According to DFT (PBEsol), Ba₃SrNb₂O₉ in P3̄m1, trigonal (-1.2% biaxial strain in the (0001) plane) (remark: without LO-TO splitting) has a highest optical phonon frequency at Γ of 825 1/cm.

According to Stillinger-Weber (force field), ordered Cd₀.₂₅Zn₀.₇₅Se₀.₇₅Te₀.₂₅ in R3m, rhombohedral (remark: without LO-TO splitting) has a highest optical phonon frequency at Γ of 316 1/cm.

At the DFT (PBEsol) level, BeHgPb2As4 in I-42m (remark: without LO-TO splitting) shows a highest optical phonon frequency at Γ of 485 1/cm.

At the DFT (PBEsol) level, CsYIn₂I₄Br₂ in P1, triclinic (remark: without LO-TO splitting) shows a highest optical phonon frequency at Γ of 175 1/cm.

At the PET-OMat-S (machine-learned potential) level, Ag₃Ga in Pm3̄m, cubic (remark: without LO-TO splitting) shows a highest optical phonon frequency at Γ of 150 1/cm.

According to DFT (PBEsol), Nb2TiSiC4 in P3m1 (+3% shear strain between [1-100] and [0001]) (remark: without LO-TO splitting) has a highest optical phonon frequency at Γ of 705 1/cm.

According to PET-MAD-S 1.6 (machine-learned potential), molybdenum triselenide (MoSe₃) in P6₃22, hexagonal (remark: without LO-TO splitting) has a highest optical phonon frequency at Γ of 279 1/cm.

At the HSE06 hybrid DFT level, tungstic oxide (WO₃) in Pm3̄m, cubic (+3.6% biaxial strain in the (111) plane, other dimensions held) (remark: without LO-TO splitting) shows a highest optical phonon frequency at Γ of 513 1/cm.

According to DFT (PBEsol), NaMgAsO4 in I-4 (at 5 GPa) (remark: without LO-TO splitting) has a highest optical phonon frequency at Γ of 840 1/cm.

According to DFT (PBEsol), CaScLiS₃ in C2/m, monoclinic (remark: without LO-TO splitting) has a highest optical phonon frequency at Γ of 444 1/cm.

At the r2SCAN+D3(BJ) level, rhombohedral arsenic(III) telluride (remark: without LO-TO splitting) shows a highest optical phonon frequency at Γ of 207 1/cm. In the lab, it shows a highest zone-centre phonon of 198.3 cm⁻¹ (powder, 295 K, Raman scattering).

According to DFT (PBEsol), CaGe₄O₉ in C2, monoclinic (+1% biaxial strain in the (010) plane, other dimensions held) (remark: without LO-TO splitting) has a highest optical phonon frequency at Γ of 848 1/cm.

According to DFT (PBEsol), WC-type molybdenum mononitride in P6̄m2, hexagonal (remark: without LO-TO splitting) has a highest optical phonon frequency at Γ of 510 1/cm.

At the DFT-LDA level, ZnSe in Fm-3m (+3% biaxial strain in the (001) plane) (remark: without LO-TO splitting) shows a highest optical phonon frequency at Γ of 143 1/cm. As measured, unstrained ZnSe (zinc blende, F-43m) has a highest zone-centre phonon of 205 cm⁻¹ (powder, 300 K, Raman scattering).

At the r2SCAN meta-GGA level, ordered Ga₀.₂In₀.₈N in I4̄m2, tetragonal (on the lattice of ScIn4N5) (remark: without LO-TO splitting) shows a highest optical phonon frequency at Γ of 579 1/cm.

At the HSE06 hybrid DFT level, CaZr2Ir2 in I4/mmm (-3% biaxial strain in the (001) plane) (remark: without LO-TO splitting) shows a highest optical phonon frequency at Γ of 257 1/cm.

According to HSE06 hybrid DFT, 4H-Ag in P63/mmc (+2.4% uniaxial strain along [11-20], other dimensions held) (remark: without LO-TO splitting) has a highest optical phonon frequency at Γ of 144 1/cm.

According to DFT (PBEsol), SrInAgSe₃ in Cmcm, orthorhombic (remark: without LO-TO splitting) has a highest optical phonon frequency at Γ of 181 1/cm.

According to r2SCAN meta-GGA, Ti₄NbCo in P4/mmm, tetragonal (+2.25% shear strain between [001] and [100]) (remark: without LO-TO splitting) has a highest optical phonon frequency at Γ of 307 1/cm.

At the rVV10 level, Ge₃S₂Se₄ in P3m1, trigonal (remark: without LO-TO splitting) shows a highest optical phonon frequency at Γ of 325 1/cm.

According to HSE12s, Y₃As₂ in R3̄m, rhombohedral (remark: without LO-TO splitting) has a highest optical phonon frequency at Γ of 209 1/cm.

At the DFT (PBEsol) level, Be₂CuAlS₄ in I4̄2m, tetragonal (remark: without LO-TO splitting) shows a highest optical phonon frequency at Γ of 569 1/cm.

At the DFT (PBEsol) level, MgZnPoTe in Cc, monoclinic (remark: without LO-TO splitting) shows a highest optical phonon frequency at Γ of 250 1/cm.

At the SevenNet-0 (machine-learned potential) level, TiGe₂O₆ in P3̄1m, trigonal (remark: without LO-TO splitting) shows a highest optical phonon frequency at Γ of 682 1/cm.